At the DFT (LDA) level, Ga2Al3PAs4 [I-4m2, No. 119] shows a theoretical direct band gap of 1.171 eV.
At the RPBE level, W4Se5Te3 [P3m1, No. 156] shows an electron effective mass m* of 0.47 m0.
At the DFT (r2SCAN) level, zinc-blende LiF [F-43m] shows a volume of 9.8 Å3/atom. As measured, LiF (Fm-3m) has a volume of 8.17 Å³/atom (diffraction).
According to DFT-PBEsol, TiO2(B) [C2/m] (-0.75% biaxial strain in the (100) plane) has an energy difference ΔE with respect to the unstrained lattice of 1.389 meV atom⁻¹ and a mean in-plane normal stress in the tension-positive convention of -2.252 GPa.
At the DFT-PBE level, B1-molybdenum mononitride [Fm-3m, No. 225] shows an electronic density of states near the Fermi level (within about 0.2 eV) of 0.860 states/eV per atom.
At the revPBE+SOC level, hcp zirconium shows a theoretical band gap of 0.00 eV. Experimentally, it has a band gap of 0 eV (hexagonal, a metal, no gap).
At the DFT-PBEsol level, HfTi2C2N [P-3m1, No. 164] shows a formation energy of -1.27 eV atom⁻¹.
At the DFT (r2SCAN) level, hcp hafnium metal [P6_3/mmc, No. 194] shows a volume of 22.4 Å3/atom. When Hf (P63/mmc) is measured, the volume is 22.38 Å³/atom (diffraction).
At the DFT-PBE level, Fe2Co3Ni3 [P4mm] shows a total magnetic moment per atom of 1.51 Bohr magnetons per atom.
According to rSCAN, Rb2VNbO6 [Fm-3m] has a volume of 12.4 Å3/atom.
At the PET-OMat-S (machine-learned potential) level, ζ-diniobium pentoxide shows a volume of 12.7 Å3/atom. In the lab, it shows a volume of 11.91 Å³/atom (diffraction).
According to DFT-PBE, Y2RhZn [P4/mmm, No. 123] (-3% biaxial strain in the (001) plane) (remark: doubtful) has an avg. Fermi velocity vF of 3.464 10⁵ m/s and an energy difference ΔE with respect to the unstrained lattice of 13.24 meV atom⁻¹.
According to PBE+D3(BJ), SnSSe [P-3m1] has a harmonic average of the effective mass of holes over crystal directions of 0.742 m0.
At the DFT-PBEsol level, stannite copper manganese tin sulfide (+0.75% biaxial strain in the (001) plane) shows a total magnetic moment per atom of 0.60 Bohr magnetons per atom. In experiments on unstrained Cu2MnSnS4 (I-42m), the saturation moment per atom is 0.5875 μB (in a saturating field, 1.4 K, vibrating-sample magnetometry).
According to DFT (r2SCAN), ScI3O9 [P6_3, No. 173] (remark: doubtful: this method may have relaxed the cell to another structure than the given one) has a volume of 16.0 Å3/atom. In experiments on ScI3O9 (R-3), the volume is 14.67 Å³/atom (diffraction).
At the PBE+D3(BJ) level, BiSb3Se2Te4 [R3m, No. 160] (+3% biaxial strain in the (0001) plane) shows a strain along the (0001) plane normal of -3.326 %.
At the DFT (LDA) level, diyttrium triselenide (Y2Se3) [R-3m, No. 166] (on the lattice of Bi2Se3) shows a lowest zone-center optical phonon frequency (negative if imaginary) of 56.50 cm^-1.
According to HSE06@PBE, LiAuO [Fddd, No. 70] (at 10 GPa) has a theoretical direct band gap of 0.524 eV.
According to MACE-MPA-0 (machine-learned potential), LaNi2Zn [P63/mmc] (+1.2% biaxial strain in the (0001) plane) has a volume of 16.8 Å3/atom.
At the rVV10 level, GeBi3SbTe7 [P3m1, No. 156] shows a cell length a of 4.438 Å, a unit-cell parameter c of 24.16 Å, a density ρ of 6.908 g/cc and a mean nearest-neighbour distance of 3.106 Å.
At the DFT-PBEsol level, NiRu [R-3m, No. 166] (+1.2% biaxial strain in the (0001) plane) shows a cell length a of 2.637 Å, a unit-cell parameter c of 24.52 Å, a density ρ of 10.78 g/cc, a mean nearest-neighbour distance of 2.514 Å, a shortest Ru–X distance (X in the first shell) of 2.564 Å and a longest Ru bond length in the first coordination shell of 2.637 Å.
At the PBE+D3(BJ) level, Cd2SeTe [R3m, No. 160] (+3% biaxial strain in the (0001) plane, other dimensions held) shows an energy difference ΔE with respect to the unstrained lattice of 16.59 meV atom⁻¹ and a mean in-plane normal stress in the tension-positive convention of 2.596 GPa.
According to PET-MAD-S 1.6 (machine-learned potential), MoSi2C3 [P3m1, No. 156] has a lowest zone-center optical phonon frequency (negative if imaginary) of 142.9 cm^-1.
At the DFT-PBE level, BaSrTiSnO6 [P4_2/mmc, No. 131] shows a formation energy of -2.65 eV atom⁻¹.